DFT results

## La-Pt-Pb compound La₂PtPb₃ (Imm2)
PET-OMAD-S (machine-learned potential) results
average volume per atom: 30 A^3/atom

## BeZnCdTe3 (Cc)
HSE06 hybrid DFT results
remark: without LO-TO splitting
top zone-centre optical mode: 446 1/cm

## VOCl (C2/m)
rVV10 results
mean O-site bond distance (CN = 3): 1.941 angstrom

## KTlSe₃ (potassium thallium selenide) (Cmc2₁)
TPSS results
electron effective mass m*: 0.26 m_e

## SnCaTeO₆ (P312)
optPBE-vdW results
bulk modulus B: 97 GPa

## La-Pd-Ga-Al compound LaPdGaAl₂ (Imm2)
mBEEF results
theoretical energy band gap: 0.0 eV

## RbSbTe₂ (R3m)
r2SCAN meta-GGA results
m_h* (harmonic average over directions): 1.023 m_e

## YAgO₂ (yttrium silver oxide) (C2/m)
MACE-MPA-0 (machine-learned potential) results
arithmetic mean of the Voigt and Reuss shear moduli: 27.87 GPa
isotropic Young's modulus in the Voigt–Reuss–Hill (VRH) scheme: 76.07 GPa
Poisson's ratio ν_H in the Hill approximation: 0.365

## Ga₂Al₃N₅ (gallium aluminum nitride) (I4/mmm)
HSE06 hybrid DFT results
theoretical direct gap E_g,dir: 4.277 eV
experiment: Ga2Al3N5 (alloy, P63mc): band gap 5.0 eV (film, 10 K, band-edge photoluminescence peak)

## CdSn2Se2Te (P3m1), -1.5% biaxial strain in the (0001) plane
HSE06 hybrid DFT results
D(E) averaged from about 0.2 eV below to about 0.2 eV above E_F: 0.021 states/eV per atom
strain energy E_s: 3.123 meV/atom
average in-plane stress (σ_xx + σ_yy)/2 (tensile > 0): -1.241 GPa

## sulphuric acid (H₂SO₄) (C2/c), under 3 GPa
DFT-LDA results
remark: without LO-TO splitting
top zone-centre optical mode: 2348 1/cm

## KAuS3 (C2/c)
DFT (PBEsol) results
enthalpy of formation: -0.5 eV atom⁻¹

## Fe-Ru-Ga compound FeRu₃Ga₁₂ (Amm2), +3.6% equibiaxial strain in (001), other strain components zero
HSE06 hybrid DFT results
average nearest-neighbour interatomic distance: 2.470 angstrom
minimum distance from Ru to its nearest neighbors: 2.418 angstrom
distance from ruthenium to the furthest atom in its first coordination sphere: 2.987 angstrom

## CaVNiAs₂ (calcium vanadium nickel arsenide) (I4̄m2)
r2SCAN meta-GGA results
net magnetic moment μ: 0.2 μ_B/atom

## Ta-Mo-Li compound Ta₂MoLi (P4/mmm)
PET-MAD-S 1.6 (machine-learned potential) results
arithmetic mean of the Voigt and Reuss shear moduli: 55.67 GPa
isotropic Young's modulus in the Voigt–Reuss–Hill (VRH) scheme: 148.0 GPa
elastic tensor component C11: 237.2 GPa
elastic tensor component C12: 144.6 GPa
elastic tensor component C13: 91.34 GPa
elastic tensor component C33: 192.9 GPa

## ditantalum pentoxide (Ta₂O₅) (Cmmm), under 9 GPa
DD-r²SCANH results
theoretical direct gap E_g,dir: 5.104 eV
experiment: Ta2O5 (Amm2) at ambient pressure: band gap 4.0 eV (powder, diffuse reflectance)